{"formula": "As2S2Te", "sg": "R3m", "xc": "r2SCAN+D3(BJ)", "electron effective mass [m_0]": 0.15}
{"formula": "CoOF", "sg": "No. 92", "case": "↑↓↑↓ spin order", "xc": "LDA", "magnetization M [μB/atom]": 0.00}
{"formula": "ScN", "sg": "No. 187", "xc": "OFR2", "atomic volume [Å³ per atom]": 11.6, "observed": "ScN (Fm-3m): volume 10.94 Å³/atom (diffraction)"}
{"formula": "Pt5ZnSi", "sg": "No. 123", "xc": "r2SCAN", "atomic volume [Å³ per atom]": 15.1}
{"formula": "CoRhCl6", "sg": "R-3", "case": "at 6 GPa", "xc": "rMS-RPBEl", "magnetization M [μB/atom]": 0.29}
{"formula": "MoPd", "sg": "Pmma", "xc": "OFR2", "formation energy per atom [eV atom⁻¹]": -0.02}
{"formula": "MnZn", "sg": "No. 123", "case": "↑↑↓", "xc": "PBEsol", "density of states N(E) averaged over approximately EF ± 0.4 eV [states/eV per atom]": 1.006, "spin polarization around the Fermi energy [%]": -20.77, "maximum spin magnetic moment on a single atom [μB]": 2.971, "energy relative to the ferromagnetically initialized state [meV per Mn atom]": 116.0, "observed": "Mn0.50Zn0.50 (alloy, β1, CsCl type, Pm-3m): ordered moment 3.4 μB (for Mn, canted, total Mn moment, neutron diffraction)"}
{"formula": "CaMn3SiGe3O12", "sg": "No. 148", "xc": "HSE06", "remark": "not the ground state", "mass per unit volume [g/cm^3]": 5.572, "mean nearest-neighbour distance [angstrom]": 1.923, "cell parameter a [angstrom]": 10.27, "lattice constant c [angstrom]": 6.294, "average distance from the Mn site to its 4 nearest neighbors [angstrom]": 2.117}